Simulation summary

With optB88-vdW, we obtain for ZrTaSnSe6 (P3m1) a density of states within about 0.2 eV of the Fermi level of 0.322 states/eV per atom.
Calculations on AlGa2Ge (P4/mmm) with DFT (PBEsol) yield a theoretical band gap of 0.00 eV.
Calculations on Rb2AuAs (Cmcm) (on the lattice of Cs2AuAs) with DFT (PBEsol) yield a lowest optical phonon at the zone centre (negative if imaginary) of 34.63 cm⁻¹.
Calculations on KAuH2 (Immm) with MS1 yield a volume of 19.1 Å³ per atom.
Calculations on orthorhombic perovskite potassium niobate ((001)-plane biaxial strain: +1.2%) with DFT (PBEsol) yield an energy relative to the unstrained cell of 3.827 meV/atom and a mean in-plane stress, positive in tension of 3.905 GPa.
As measured, unstrained TaNO (C2/m) has an optical gap of 2.15 eV (roughly, at an unstated temperature). Calculations on TaNO (C2/m) ((100)-plane biaxial strain: -2.4%) with DD-r2SCANH yield a theoretical band gap of 3.72 eV.
With PET-OMat-S (machine-learned potential), we obtain for In4AsBi3 (P-43m) a lowest optical phonon at the zone centre (negative if imaginary) of 20.33 cm⁻¹.
Calculations on Co4Si (I4/m) with DFT (r2SCAN) yield a magnetic moment of 1.28 μB per atom.